cubic CaCu3Pt4O12 (Im-3) / DFT (r2SCAN) / largest site-resolved magnetic moment: 0.61 μB / net magnetization: 0.00 T / magnetic energy difference ΔE = E_other − EFM (lowest-energy other order): -8 meV per magnetic atom
tetragonal Sr2FeO4 (I4/mmm) / DFT (r2SCAN) (remark: the magnetic order is undecided) / largest site-resolved magnetic moment: 3.08 μB / net magnetization: 0.48 T / absolute value of the spin polarization at EF: 33 % / magnetic energy difference ΔE = E_other − EFM (lowest-energy other order): 1 meV per magnetic atom; vs lab value: ordered moment = 2.65 μB (for Fe, 1.8 K, neutron powder diffraction)
tetragonal vanadium antimonate (VSbO4) (I41md) / DFT (r2SCAN) / largest site-resolved magnetic moment: 1.51 μB / net magnetization: 0.35 T / magnetic energy difference ΔE = E_other − EFM (lowest-energy other order): 2 meV per magnetic atom
BaLa8Ir5 (C2/m) / DFT (r2SCAN) (remark: the magnetic order is undecided) / largest site-resolved magnetic moment: 0.09 μB / net magnetization: 0.01 T / absolute value of the spin polarization at EF: 0.00 %
hexagonal tricobalt nitride / DFT (r2SCAN) / largest site-resolved magnetic moment: 1.35 μB / net magnetization: 0.00 T / absolute value of the spin polarization at EF: 0.00 % / magnetic energy difference ΔE = E_other − EFM (lowest-energy other order): -21 meV per magnetic atom
monoclinic Ca2TaMoO6 (P21/m) / DFT (r2SCAN) / largest site-resolved magnetic moment: 1.43 μB / net magnetization: 0.00 T / magnetic energy difference ΔE = E_other − EFM (lowest-energy other order): -140 meV per magnetic atom
monoclinic CaV3O8 (P21/m) / r2SCAN+U / largest site-resolved magnetic moment: 0.64 μB / net magnetization: 0.00 T / magnetic energy difference ΔE = E_other − EFM (lowest-energy other order): -20 meV per magnetic atom
orthorhombic NbMoO4 (Cmmm) / DFT (r2SCAN) / largest site-resolved magnetic moment: 1.44 μB / net magnetization: 0.00 T / absolute value of the spin polarization at EF: 0.00 % / magnetic energy difference ΔE = E_other − EFM (lowest-energy other order): -85 meV per magnetic atom
hexagonal MnCuGa (P63/mmc) / DFT (r2SCAN) / largest site-resolved magnetic moment: 3.85 μB / net magnetization: 0.00 T / absolute value of the spin polarization at EF: 0.00 % / magnetic energy difference ΔE = E_other − EFM (lowest-energy other order): -34 meV per magnetic atom
trirutile Ta2VO6 / DFT (r2SCAN) / largest site-resolved magnetic moment: 2.06 μB / net magnetization: 0.00 T / magnetic energy difference ΔE = E_other − EFM (lowest-energy other order): -16 meV per magnetic atom
cubic Cu3Ru4O12 (Im-3) / DFT (r2SCAN) / largest site-resolved magnetic moment: 1.13 μB / net magnetization: 0.41 T / absolute value of the spin polarization at EF: 97 % / magnetic energy difference ΔE = E_other − EFM (lowest-energy other order): 28 meV per magnetic atom
monoclinic Sm2Ho3Si4 (P21/c) / DFT (r2SCAN) (remark: 4f moments left out; the magnetic order is undecided) / largest site-resolved magnetic moment: 0.09 μB / net magnetization: 0.05 T / absolute value of the spin polarization at EF: 13 % / magnetic energy difference ΔE = E_other − EFM (lowest-energy other order): 3 meV per magnetic atom